formula	symmetry	case	method	remark	result	expt.
In8TeS2Se5	Pm	2D form, 2-layer slab	HSE06+D3	-	calculated lowest direct band-gap energy E_dir 1.882 eV	-
barium titanium oxide (Ba2Ti2O5)	P4/mmm	neutral He_i center, 36-atom cell, chemical potentials of the pure elements	MACE-MPA-0 (machine-learned potential)	-	formation energy E_f 0.21 eV	-
Sr2IrBiO6	P-1	-	PBEsol	not the ground state	net magnetic moment μ 0.11 Bohr magnetons per atom	-
niobium hafnium oxide (Nb3HfO8)	Pmmm	-	TPSS	doubtful: it includes the strain energy of another functional's geometry	formation energy from the elements -2.76 eV per atom	-
Ta4VNi	Amm2	-	PET-OMat-S (machine-learned potential)	-	incompressibility 189 GPa	-
Fr2PoCl4Br2	I4/mmm	(100) surface, 7.7 Å film	HSE06	-	valence band maximum below the vacuum level 7.41 eV	-
Sr-Y-Au-Zn compound SrYAu2Zn2	P-3m1	-	r2SCAN+SOC	-	electronic DOS in a window of about ±0.2 eV centered on the Fermi energy 0.585 states/eV per atom	-
magnesium iridium palladium germanide (Mg4IrPdGe2)	P-6m2	-	r2SCAN+D3(BJ)-ATM	-	electronic DOS in a window of about ±0.4 eV centered on the Fermi energy 0.172 states/eV per atom	-
γ-gallium selenide	R3m	In_Se center (site 2 of 2), 1-in-14 replacement	HSE06+D3(BJ)	-	calculated max. energy gap near E_F 0.328 eV; calculated highest occupied to lowest unoccupied eigenvalue gap 0.000 eV; total magnetic moment per cell 1 μ_B; max. atomic spin moment m_s 0.163 μ_B	undoped GaSe (R3m): band gap = 2.0 eV
RbK2SbBr6	R3	S_Br center (site 2 of 2), 1-in-18 replacement	HSE06	-	cell length a 8.149 angstrom; lattice constant c 21.13 angstrom; average distance from the dopant site to its nearest neighbor 2.327 angstrom; ΔV/V (per-atom volumes) -1.452 %	-
Nb2CSb	R-3m	neutral V_Sb center, 28-atom host supercell	r2SCAN+SOC	-	electronic DOS in a window of about ±0.4 eV centered on the Fermi energy 0.635 states/eV per atom	-
V-W-Mo-Ru compound VWMoRu	F-43m	neutral v_Mo center, 32-atom host supercell	r²SCAN	-	average outward displacement of the defect's nearest neighbors -0.046 angstrom; maximum host-atom displacement 0.071 angstrom	-
Pb6S2Se3Te	P-3m1	neutral V_Se center (site 1 of 2), 48-atom cell, chemical potentials of the pure elements	r2SCAN+rVV10+SOC	doubtful: it includes the strain energy of another functional's geometry	formation energy E_f 2.29 eV	-
rock-salt thorium monocarbide(001) slab	-	slab thickness = 13.2 Å	r²SCAN	-	γ_surf 0.91 J/m²	-
Ag-Cu compound Ag2Cu	P4/nmm	Pb_Ag center (13-fold site), 1-in-16 replacement	PBEsol	-	electronic DOS in a window of about ±0.4 eV centered on the Fermi energy 0.288 states/eV per atom	-
L12 NbIr3(311) slab	-	slab thickness = 4.7 Å	BLYP	-	calculated electronic band gap 0.00 eV	-
Zn2SnSiN4	I-4	Fe_Sn center, 1-in-5 replacement	r2SCANh	-	calculated max. energy gap near E_F 1.974 eV; calculated highest occupied to lowest unoccupied eigenvalue gap 0.000 eV; total magnetic moment per cell 4 μ_B; max. atomic spin moment m_s 3.544 μ_B	-
YRh2Zn2	P4/mbm	(100) surface, 14.4 Å film	PBEsol	-	electronic DOS in a window of about ±0.2 eV centered on the Fermi energy 0.415 states/eV per atom	-
Hf-V-Au compound HfVAu4	P4/mmm	-	r²SCAN	without LO-TO splitting	highest Γ-point phonon frequency 208 cm-1	-
W-Cr compound WCr8	I4/mmm	(110) face, slab thickness = 18.2 Å	PET-OMat-S (machine-learned potential)	-	γ_surf 3.20 J/m²	-
GaAlNP(110) slab	Pmc2_1	slab thickness = 6.1 Å	HSE06	-	conduction band minimum below the vacuum level 2.91 eV	-
Ti2Pt3Zn	C2/m	(100) surface, 8.2 Å film	SOGGA	-	electronic DOS in a window of about ±0.2 eV centered on the Fermi energy 0.689 states/eV per atom; degree of spin polarisation around E_F 19.48 %; max. atomic spin moment m_s 0.381 μ_B	-
strontium nickel silicide (SrNi3Si2)	P6_3/mmc	neutral B_i center, 36-atom host supercell	HSE06	-	electronic DOS in a window of about ±0.4 eV centered on the Fermi energy 0.344 states/eV per atom	-
Ta-In compound Ta3In	Pm-3n	neutral V_Ta center, 32-atom host supercell	HISS	-	electronic DOS in a window of about ±0.4 eV centered on the Fermi energy 0.824 states/eV per atom	-
Sc6Rh5Ge	Immm	(001) surface, 13.7 Å film	r2SCAN+rVV10	-	electronic DOS in a window of about ±0.2 eV centered on the Fermi energy 0.520 states/eV per atom	-
cesium scandium cadmium chloride (CsScCdCl6)	P312	neutral V_Cl center, 27-atom host supercell	r²SCAN	-	total magnetic moment per cell 1 μ_B	-
manganese cobalt silicide (Mn2Co3Si)	Cmmm	(010) face, slab thickness = 6.0 Å	HSE06	doubtful	vacuum work function 4.49 eV	-
Ta-Sn compound Ta3Sn	Pm-3n	In_Ta center, 1-in-24 replacement	SCAN+rVV10	-	electronic DOS in a window of about ±0.4 eV centered on the Fermi energy 0.749 states/eV per atom	-
hafnium vanadium telluride (Hf3VTe8)	R-3m	-	r2SCAN+D3(BJ)	-	formation energy from the elements -0.78 eV per atom	-
Pt2Au3Ag2	C2/m	(100) surface, 9.5 Å film	optB88-vdW	-	vacuum work function 5.56 eV	-
Mg2Ge3O8	C2/m	-	HSE12s	-	electron effective mass 0.35 m₀	-
copper manganese selenide (Cu4MnSe4)	I-42m	(001) face, slab thickness = 5.6 Å	optPBE-vdW	-	vacuum work function 4.69 eV	-